DFT results

Task: estimate the vdW-DF-cx result for Bi<sub>2</sub>Sb<sub>2</sub>SnTe<sub>7</sub> (P3m1).
Answer: theoretical band gap 0.2 eV

Task: estimate the LDA result for zinc-blende LiF (F-43m).
Answer: heat of formation -3.1 eV atom⁻¹
In the lab, LiF (Fm-3m) shows a formation enthalpy of -616 kJ/mol (298.15 K).

Q: What does PBEsol give for IrO<sub>2</sub> (iridium oxide) (P4<sub>2</sub>/mnm) (under 8 GPa)?
A: The DOS within ~0.2 eV of E<sub>F</sub> is 0.456 states/eV per atom, the direction-averaged Drude plasma frequency is 4.021 eV, the Drude ħω_p (ab-plane component) is 4.327 eV, the intraband plasma energy for polarisation parallel to the c axis is 3.323 eV, the ρ<sub>0λ</sub> averaged over transport directions is 11.66 10⁻¹⁶ Ω m² and the bulk resistivity × MFP, basal plane is 10.48 10⁻¹⁶ Ω m².

Task: estimate the PET-OMat-S (machine-learned potential) result for GeHf<sub>2</sub>N<sub>4</sub> (Pm) (remark: without LO-TO splitting).
Answer: highest optical phonon frequency at Γ 854 cm-1

Q: What does PBE give for Ca<sub>2</sub>O<sub>6</sub>TeZr (C2/m)?
A: The heat of formation is -2.5 eV atom⁻¹.

Q: What does PET-MAD-S 1.6 (machine-learned potential) give for YScGa2N4 (R3m)?
A: The heat of formation is -1.1 eV atom⁻¹.

Task: estimate the EAM (force field) result for AuPt (P-6m2) (+1.5% isotropic strain within the (0001) plane).
Answer: average volume per atom 17 Å^3/atom

Q: What does PBE give for CV<sub>2</sub> (P-3m1)?
A: The lowest q = 0 optical phonon frequency ν<sub>opt</sub> (minus sign if imaginary) is 217.2 cm-1.

Q: What does GFN1-xTB (tight binding) give for AlB5N6 (R32) (+2% biaxial strain in the (0001) plane, other dimensions held)?
A: The theoretical band gap is 2.1 eV.

Q: What does PBE give for Lu<sub>4</sub>N<sub>3</sub>P (Pm-3m)?
A: The heat of formation is -1.5 eV atom⁻¹.

Task: estimate the MS2 result for rutile SnO2 (P42/mnm) (+3% biaxial strain in the (001) plane) (remark: without LO-TO splitting).
Answer: highest optical phonon frequency at Γ 711 cm-1
As measured, unstrained SnO2 (rutile, P42/mnm) has a highest zone-centre phonon of 779.2 cm⁻¹ (powder, Raman).

Task: estimate the PBE result for rutile vanadium dioxide (P4<sub>2</sub>/mnm).
Answer: DOS within ~0.2 eV of E<sub>F</sub> 0.511 states/eV per atom, DOS spin polarization near E<sub>F</sub> 96.64 % and maximum site-projected spin moment 1.051 μB

Q: What does PBE give for 2H-CuGaO2 (P63/mmc) (+2% biaxial strain in the (0001) plane) (remark: without LO-TO splitting)?
A: The highest optical phonon frequency at Γ is 708 cm-1.
Experiment gives unstrained CuGaO2 (rhombohedral delafossite, R-3m) a highest zone-centre phonon of 729 cm⁻¹ (Raman spectroscopy).

Q: What does RPBE give for W3MnCo4P4 (Pm)?
A: The total magnetic moment per atom is 0.3 μB per atom.

Q: What does GLLB-SC give for orthorhombic magnesium silicon nitride (Pna2<sub>1</sub>)?
A: The theoretical band gap is 6.9 eV.
As measured, it has a band gap of 5.6 eV (X-ray emission and absorption).

Task: estimate the LDA result for RhCuAl (Fmmm) (remark: doubtful).
Answer: DOS within ~0.2 eV of E<sub>F</sub> 0.616 states/eV per atom

Q: What does PBE+D3(BJ) give for WSSe (Cm) (-0.8% biaxial strain in the (100) plane)?
A: The length of lattice vector a is 25.65 Å, the b-axis lattice constant is 3.191 Å, the lattice parameter c is 5.523 Å, the theoretical density is 8.872 g/cm^3, the nearest-neighbor distance averaged over all atoms is 2.445 Å and the shortest center-to-vertex distance in the W coordination polyhedron is 2.400 Å.

Task: estimate the LDA result for AsPPbZn (P3m1).
Answer: G<sub>VRH</sub> 25.90 GPa, modulus of elasticity (Hill average) 68.25 GPa, C<sub>11</sub> 107.0 GPa, C<sub>12</sub> 55.00 GPa, C<sub>13</sub> 27.76 GPa and C<sub>33</sub> 126.1 GPa

Q: What does PBE+D3(BJ) give for S<sub>8</sub>Se<sub>2</sub>Sn<sub>4</sub>Zr (P3m1) (+1% isotropic strain within the (0001) plane) (remark: doubtful)?
A: The harmonic mean of the directional hole effective masses is 0.720 m0.

Q: What does PET-OMat-S (machine-learned potential) give for NiWO4 (P2/c) (-2% biaxial strain in the (100) plane)?
A: The average volume per atom is 11 Å^3/atom.
As measured, unstrained NiWO4 (P2/c) has a volume of 10.65 Å³/atom (diffraction).

Task: estimate the PBE0 result for BaCaZr₂O₆ (barium calcium zirconium oxide) (Cmmm).
Answer: theoretical E<sub>g</sub>^dir 5.603 eV

Task: estimate the PBEsol result for CaO<sub>6</sub>SrTiZr (Pmm2) (remark: without LO-TO splitting).
Answer: highest optical phonon frequency at Γ 815 cm-1

Task: estimate the EAM (force field) result for Al<sub>6</sub>TiW (P4/mmm) (-0.8% isotropic strain within the (001) plane) (remark: doubtful: it relaxed to a cell whose proportions differ from the given one's by over 8%).
Answer: strain energy 0.617 meV/atom and mean in-plane normal stress in the tension-positive convention -0.754 GPa

Q: What does PBEsol give for Cu3Au-type MnNi<sub>3</sub>?
A: The DOS within ~0.2 eV of E<sub>F</sub> is 1.121 states/eV per atom, the DOS spin polarization near E<sub>F</sub> is 12.19 % and the maximum site-projected spin moment is 2.963 μB.
In the lab, it shows an ordered moment of 3.15 μB (for Mn, atomically ordered alloy, approximate value).